With PBE0@PBE, we obtain for Nb2O5 (space group Pmmn) a calculated smallest valence-to-conduction band gap at the same k-point of 5.605 eV. In the lab, Nb2O5 (orthorhombic, Pbam) shows a band gap of 3.5 eV.
With HSE06, we obtain for CdZn3O4 (space group Pm, #6) ((001) biaxial strain, ε = +3%) a calculated smallest valence-to-conduction band gap at the same k-point of 1.755 eV. When CdZn3O4 (alloy, P63mc) is measured, the band gap is 2.46 eV (film, near-band-edge luminescence).
Calculations on orthorhombic magnesium silicon nitride with r2SCAN yield a calculated smallest valence-to-conduction band gap at the same k-point of 5.168 eV. Experimentally, MgSiN2 (Pna21) has a smallest direct gap of 6.35 eV (film, optical transmittance).
Calculations on CuAu-ordered GaAlN2 (space group P-4m2, #115) ((110) biaxial strain, ε = -1.5%) with PBE+D3 yield a calculated smallest valence-to-conduction band gap at the same k-point of 2.709 eV.
With HSE06, we obtain for Sn2SSe3 (space group Pm, #6) (uniaxial [001] strain of +0.8%) (remark: doubtful: the k-points may have missed a band edge, or a crossing of bands) a calculated smallest valence-to-conduction band gap at the same k-point of 1.475 eV.
Calculations on Ge2Sn3SiN8 (space group Pm) with revPBE+D3(BJ) yield a calculated smallest valence-to-conduction band gap at the same k-point of 1.215 eV.
With PBEsol+D3(BJ), we obtain for tellurium tetrafluoride (space group P212121, #19) (under +4.5% shear between [001] and [010]) a calculated smallest valence-to-conduction band gap at the same k-point of 3.786 eV.
With B3LYP, we obtain for SnSiC2 (space group P63mc, #186) (uniaxial [0001] strain of -0.5%) a calculated smallest valence-to-conduction band gap at the same k-point of 3.563 eV.
Calculations on In2Al5PAs6 (space group Cm, #8) (under +5.4% shear between [100] and [010]) with r2SCAN+D3(BJ) yield a calculated smallest valence-to-conduction band gap at the same k-point of 1.649 eV.
With GFN1-xTB (tight binding), we obtain for GeSi2 (space group P3m1, #156) (uniaxial [0001] strain of -1%) a calculated smallest valence-to-conduction band gap at the same k-point of 1.029 eV.
With PBE+D3(BJ), we obtain for SrMg2Bi2 (space group P-3m1) (-2.4% uniaxial strain along [11-20]) a calculated smallest valence-to-conduction band gap at the same k-point of 0.476 eV.
Calculations on GeSi9 (space group R3m, #160) ((0001) biaxial strain, ε = -2.25%) with GFN1-xTB (tight binding) yield a calculated smallest valence-to-conduction band gap at the same k-point of 0.912 eV.
With PBE, we obtain for rock-salt MgS (space group Fm-3m) a calculated smallest valence-to-conduction band gap at the same k-point of 3.626 eV.
Calculations on cubic AlLaO3 (uniaxial [110] strain of +3%) with PBEsol yield a calculated smallest valence-to-conduction band gap at the same k-point of 3.183 eV. Experimentally, unstrained AlLaO3 (perovskite, R-3c) has a band gap of 5.6 eV.
Calculations on a 2D sheet of lead(II) oxide (biaxial in-plane strain ε = +0.5%) with PBE yield a calculated smallest valence-to-conduction band gap at the same k-point of 2.371 eV.
With r2SCAN+rVV10, we obtain for Ge2BiSbTe5 (space group R3m, #160) ((0001) biaxial strain, ε = +1.6%) a calculated smallest valence-to-conduction band gap at the same k-point of 0.306 eV.
With optB88-vdW, we obtain for MoWS4 (space group P-6m2) (+1.6% biaxial strain in the (0001) plane) a calculated smallest valence-to-conduction band gap at the same k-point of 1.359 eV. Measurements on unstrained MoWS4 (alloy, P63/mmc) find a smallest direct gap of 1.92 eV (80 K, reflectance).
Calculations on a sheet of WO2 with PBE yield a calculated smallest valence-to-conduction band gap at the same k-point of 1.990 eV.
Calculations on monoclinic aluminum niobate with HSE06@PBE yield a calculated smallest valence-to-conduction band gap at the same k-point of 5.747 eV.
Calculations on Be2Zn3S3Se2 (space group R3m, #160) with r2SCAN yield a calculated smallest valence-to-conduction band gap at the same k-point of 2.686 eV.
With r2SCAN, we obtain for cubic strontium zirconate (space group Pm-3m, #221) (external pressure of 4.5 GPa) a calculated smallest valence-to-conduction band gap at the same k-point of 4.242 eV.
Calculations on ReSSe (space group P-1, #2) ((001) biaxial strain, ε = -1%) with HSE06@PBE yield a calculated smallest valence-to-conduction band gap at the same k-point of 1.821 eV. Measurements on unstrained ReSSe (alloy, P-1) find an optical gap of 1.39 eV (exciton peak in optical absorption).
With PBEsol, we obtain for BaSrHf2O6 (space group P4/mmm) (+1.5% biaxial strain in the (001) plane) a calculated smallest valence-to-conduction band gap at the same k-point of 3.719 eV.
Calculations on Mg3CdTe4 (space group P-43m, #215) (under +3.38% shear between [001] and [110]) with PBE yield a calculated smallest valence-to-conduction band gap at the same k-point of 1.666 eV. In the lab, Mg3CdTe4 (alloy, F-43m) shows a band gap of 2.8 eV (film).